Simulation summary

With DFT (LDA), we obtain for Sr4SSe3 (P4/mmm) (remark: doubtful: it includes the strain energy of another functional's geometry) a heat of formation of -2.14 eV/atom.

Calculations on C8H6Te2 (P21/c) with r2SCAN+D3(BJ) yield a bulk modulus B0 of 11 GPa.

Calculations on Cu2CdGeTe4 (I-4) with HSEsol yield a calculated bandgap energy of 0.41 eV.

With DFT-PBEsol, we obtain for In6WO12 (R-3) a me* of 0.24 m₀.

Calculations on 1T-NbSe2 (+1.2% uniaxial strain along [11-20]) with GFN1-xTB (tight binding) yield an average volume per atom of 17.4 Å³ per atom. When unstrained NbSe2 (P-6m2) is measured, the volume is 22.24 Å³/atom (diffraction).

Calculations on MnCr3Te4 (P-42m) with DFT-PBEsol yield a theoretical density of 5.918 g/cm³, a mean NN distance of 2.616 Å, a lattice constant a of 5.669 Å, a c of 6.297 Å and a mean radius of the first coordination shell around the chromium site of 2.686 Å.

With DFT (r2SCAN), we obtain for LaPtAuAl2 (P4/nmm) an average volume per atom of 20.2 Å³ per atom.

With DFT-PBEsol, we obtain for Fe4Pt3 (I4/mmm) an electronic DOS in a window of about ±0.2 eV centered on the Fermi energy of 0.755 states/eV per atom, a near-EF spin polarization of -49.15 % and a maximum atom-resolved spin moment of 2.864 μ_B.

Calculations on Ge4Se3Te (R3m) with DFT (r2SCAN) yield a theoretical density of 4.936 g/cm³, a mean NN distance of 2.569 Å, a lattice constant a of 4.888 Å, a c of 31.94 Å and an average nearest-neighbor distance at the 4-coordinate Ge site of 2.760 Å.

Calculations on Hf3ZrPd4Ge4 (Cm) (+1% uniaxial strain along [100]) with optPBE-vdW yield an electronic DOS in a window of about ±0.4 eV centered on the Fermi energy of 0.266 states/eV per atom.

With DFT (LDA), we obtain for GeRhF6 (R-3) a magnetization M of 0.13 μ_B/atom.

Calculations on Pb3SnCd2Te6 (P-3m1) (P-3m1 order with 0% unlike pairs) with MACE-MPA-0 (machine-learned potential) yield a heat of formation of -0.37 eV/atom.

With DFT-PBEsol, we obtain for SnSi3O8 (C2) a direction-averaged hole mass mh (harmonic mean) of 3.481 m₀.

Calculations on NaTlIn2Cl4 (P2/m) with PET-OMat-S (machine-learned potential) (remark: without LO-TO splitting) yield a highest Γ-point phonon frequency of 164 cm⁻¹.

With HSE06+D3(BJ), we obtain for C20H16Br4InS8Se8 (P-1) (at 2 GPa) a calculated bandgap energy of 0.00 eV.

Calculations on Ta4IrRhCo2 (Amm2) with HISS yield an electronic DOS in a window of about ±0.2 eV centered on the Fermi energy of 0.488 states/eV per atom.

With DFT-PBEsol, we obtain for a two-dimensional (2D) nanosheet of As2Se3 (+2.4% biaxial strain in its plane) a wavenumber of the lowest-lying optical phonon at the Brillouin zone centre (negative if imaginary) of 48.06 cm⁻¹.

Calculations on RuAuF6 (R-3m) with DFT (r2SCAN) yield an average volume per atom of 13.2 Å³ per atom.

With DFT-PBEsol, we obtain for TiCo2Sn (P4/mmm) (-1% biaxial strain in the (001) plane) an average volume per atom of 13.6 Å³ per atom. In the lab, unstrained TiCo2Sn (Fm-3m) shows a volume of 13.96 Å³/atom (diffraction).

With EAM (force field), we obtain for Ti7Mo6 (R-3m) (-0.75% biaxial strain in the (0001) plane) an average volume per atom of 17.7 Å³ per atom.

With DFT (r2SCAN), we obtain for V3B4 (Immm) a lattice constant a of 2.970 Å, a b of 3.029 Å, a c of 13.16 Å, a theoretical density of 5.500 g/cm³, a mean NN distance of 1.952 Å and a shortest B nearest-neighbour distance of 1.726 Å. As measured, it has a = 2.986, b = 3.03, c = 13.18 Å (diffraction, on the paper's own axes) and a density of 5.5 g/cm³ (given as specific gravity).

Calculations on ScHfGa4 (F-43m) with PET-OMAD-S (machine-learned potential) yield a VRH shear modulus G of 66.33 GPa, a Young's modulus E in the Hill approximation of 162.0 GPa, an elastic stiffness coefficient c11 of 190.9 GPa, an elastic stiffness coefficient c12 of 49.71 GPa, an elastic stiffness coefficient c44 of 63.62 GPa and a ν (Hill average) of 0.221.

With SCAN, we obtain for RbClF6 (R-3m) (remark: doubtful: it includes the strain energy of another functional's geometry) a heat of formation of -1.31 eV/atom.

Calculations on NbReS4 (R3m) with PET-MAD-S 1.6 (machine-learned potential) (remark: doubtful: it includes the strain energy of another functional's geometry) yield a heat of formation of -0.80 eV/atom.

Calculations on Pu4LuCo3 (I4/mcm) with BEEF-vdW (remark: doubtful) yield a heat of formation of -0.13 eV/atom.

With TM, we obtain for IrAl3 (P63/mmc) an electronic DOS in a window of about ±0.2 eV centered on the Fermi energy of 0.240 states/eV per atom.

With hybrid DFT (HSE06), we obtain for MnFe3PtNi (Pmm2) (at 2.5 GPa) an electronic DOS in a window of about ±0.2 eV centered on the Fermi energy of 0.243 states/eV per atom, a near-EF spin polarization of -15.15 % and a maximum atom-resolved spin moment of 3.888 μ_B.

With hybrid DFT (HSE06), we obtain for La5Si4 (C2/m) a calculated bandgap energy of 0.00 eV.

With hybrid DFT (HSE06), we obtain for ZrSn2S3Se3 (R3) (remark: doubtful: it includes the strain energy of another functional's geometry) a heat of formation of -0.75 eV/atom.

With DFT (r2SCAN), we obtain for VTe5 (Cmcm) (remark: doubtful: it includes the strain energy of another functional's geometry) a heat of formation of -0.20 eV/atom.

Calculations on Na4KI5 (R-3m) with mBJ yield a calculated bandgap energy of 5.57 eV.

With SOGGA, we obtain for Sr3Cu2Zn2Sb4 (P-3m1) an elastic stiffness coefficient c11 of 115.0 GPa, an elastic stiffness coefficient c12 of 37.80 GPa, an elastic stiffness coefficient c13 of 29.67 GPa, an elastic stiffness coefficient c33 of 68.43 GPa and an elastic stiffness coefficient c44 of -9.28 GPa.